DFT results

| formula | symmetry | case | theory | remark | result | experiment |
|---|---|---|---|---|---|---|
| PbWS2Se2 | #164 | - | r²SCAN+rVV10 | - | atomic volume 22.5 Å³ per atom | - |
| CoPtCu6 | #187 | - | rMS-RPBEl | - | net magnetization 0.22 μB/atom | - |
| 15R-silicon carbide | - | +0.75% [11-20]/[1-100] shear strain | BLYP | doubtful | conduction-band effective mass 0.37 m0 | unstrained SiC (15R, R3m): electron mass = 1 m_e |
| CaAuHg3 | #107 | - | DFT-r2SCAN | - | atomic volume 24.8 Å³ per atom | - |
| AgNSiO | #63 | - | DFT (LDA) | - | electronic density of states near the Fermi level (within about 0.2 eV) 0.334 states/eV per atom | - |
| MgTi2O4 | #63 | - | MS-B86bl | - | electronic density of states near the Fermi level (within about 0.4 eV) 0.418 states/eV per atom | - |
| Cs2CuBrCl6 | I4/mmm | - | CAM-B3LYP | - | calculated direct band gap 4.180 eV | - |
| C3BrN | P21/m | - | HSE06+D3 | - | cell parameter a 5.214 Å; b-axis lattice constant 6.444 Å; lattice parameter c 6.101 Å; ρ 2.112 g/cm3; average nearest-neighbour interatomic distance 1.300 Å; conventional unit-cell parameter β 94.53 degrees | - |
| Zr5W3 | #123 | - | SevenNet-l3i5 (machine-learned potential) | doubtful: it relaxed to a cell whose proportions differ from the given one's by over 8% | formation energy per atom 0.10 eV/atom | - |
| CoNi4Al5 | P3m1 | at 8 GPa | DFT-PBEsol | - | calculated bandgap energy 0.00 eV | - |
| ordered SnSe0.5Te0.5 | #31 | [100] axis strained uniaxially by +0.8% | r²SCAN+rVV10 | - | harmonic average of the effective mass of holes over crystal directions 0.191 m0; total energy per atom referenced to zero strain 0.258 meV/atom; σ (uniaxial, tension positive) 0.340 GPa | - |
| TiTaAl | P63/mmc | - | rSCAN | - | electronic density of states near the Fermi level (within about 0.2 eV) 0.369 states/eV per atom | - |
| alpha-molybdenum trioxide | #62 | under biaxial strain of +0.8% in the (100) plane | r²SCAN+rVV10 | - | cell parameter a 13.53 Å; b-axis lattice constant 3.717 Å; lattice parameter c 3.934 Å; ρ 4.832 g/cm3; average nearest-neighbour interatomic distance 1.762 Å; smallest first-neighbour distance of oxygen 1.675 Å | MoO3 (orthorhombic alpha-MoO3, Pnma): a = 13.867, b = 3.695, c = 3.957 Å (powder, the setting, XRD Rietveld refinement, on the paper's own axes); unstrained MoO3 (rhombic, Pnma): density = 4.7 g/cm³ |
| Ti3VRu4 | P4/mmm | - | MACE-MPA-0 (machine-learned potential) | - | polycrystalline shear modulus in the Voigt-Reuss-Hill approximation 96.20 GPa; Hill Young's modulus EH 254.6 GPa; C11 379.8 GPa; C12 170.0 GPa; C13 165.2 GPa; C33 402.5 GPa | - |
| C5H12Se4 | I-4 | - | r²SCAN+rVV10 | - | atomic volume 12.4 Å³ per atom | - |
| Mn4Co5 | #139 | - | DFT (LDA) | - | net magnetization 2.18 μB/atom | - |